DFT results

| crystal | space group | system | method | calculated energy band gap [eV] | measured |
|---|---|---|---|---|---|
| dimolybdenum nitride (Mo2N) | R-3m | - | r2SCAN+rVV10 | 0.00 | Mo2N (phase not stated): band gap 0 eV (a metal, no gap) |
| Co3Fe5 | Im-3m | - | DFT-PBEsol | 0.00 | - |
| barium yttrium niobate (Ba2YNbO6) | Fm-3m | - | DFT-PBEsol | 2.92 | band gap 3.8 eV (powder, diffuse reflectance) |
| AlLu2As3 | P-6m2 | - | DFT-PBE | 0.00 | - |
| CsGaO2 | P4/mmm | - | DFT-r2SCAN | 0.00 | - |
| Mo3KS3 | P6_3/m | - | BLYP | 0.00 | - |
| tripotassium antimonide (K3Sb) | P6_3/mmc | - | MS2 | 0.75 | band gap 1.1 eV (hexagonal, n-type photocathode) |
| SnZnO2 | P4mm | - | PBEsol+D3 | 1.38 | - |
| CaRbBr2I | Pmma | +2.4% uniaxial strain along [001] | HSE06@PBE | 4.28 | - |
| GaInAsSb | Pm | +3% shear strain between [100] and [010] | DFT-PBE | 0.00 | - |
| SnPbO2S | P4/mmm | at 3 GPa | DFT-PBEsol | 0.00 | - |
| Al2In2SbAs3 | Pm | - | DFT-r2SCAN | 0.98 | - |
| HfRuSi | P-62m | - | DFT-PBEsol | 0.00 | - |
| Ag2ClF | P4/mmm | - | r2SCAN+rVV10 | 0.56 | - |
| Al2PAs | Cm | - | HSE06@PBE | 2.14 | - |
| Al2Mg | P-3m1 | on the lattice of CdAl2 | DFT-PBEsol | 0.00 | - |
| ZnCd2S2Se | Imm2 | -3.6% uniaxial strain along [010], other dimensions held | DFT-PBEsol | 1.05 | - |
| Sc2YLaO6 | P-3m1 | - | DFT-r2SCAN | 3.70 | - |
| zinc-blende gallium mononitride | F-43m | - | GW (G₀W₀@LDA) | 3.07 | band gap 3.27 eV (zincblende, direct) |
| Ca3PSb | Pmm2 | -2.25% biaxial strain in the (010) plane, other dimensions held | HSE06@PBE | 0.80 | - |
| layered LiCoO2 | R-3m | - | HSE03 | 3.94 | - |
| Al2Ga4SbPAs4 | C2 | +2% biaxial strain in the (001) plane, other dimensions held | HSE06@PBE | 1.07 | - |
| V4SrNa2O12 | P4/nbm | -3% uniaxial strain along [110] | DFT-PBE | 2.97 | - |
| ordered ZnS0.8Se0.2 | R3m | at 6 GPa | PBE+D4 | 1.90 | - |
| SnGeO4 | Cmmm | +2% biaxial strain in the (001) plane | HSE06@PBE | 2.17 | - |
| low-temperature phase manganese bismuthide | P6_3/mmc | - | DFT-PBEsol | 0.00 | band gap 0 eV (low-temperature phase, NiAs type, metallic, no gap) |
| SnZrHfS6 | P3m1 | +2% biaxial strain in the (0001) plane | HSE06@PBE | 1.77 | - |
| 2H-Si0.5Ge0.5 | - | - | HSE06@PBE | 0.96 | Si0.5Ge0.5 (alloy, amorphous): optical gap 1.43 eV (film, hydrogenated a-Si,Ge:H, about 50 at.% Ge, magnetron sputtered, Tauc plot) |
| InGaS2 | R3m | on the lattice of InGaSe2 | r2SCAN+D3(BJ) | 0.84 | - |
| Sn3S4Se2 | P-3m1 | -1.5% biaxial strain in the (0001) plane | revPBE+D3 | 0.75 | - |
| HfTi3O8 | P2 | - | DFT-HSE06 | 4.32 | - |
| ordered Ge0.25Si0.75 | R3m | -1% biaxial strain in the (0001) plane | DFT-PBE | 0.49 | - |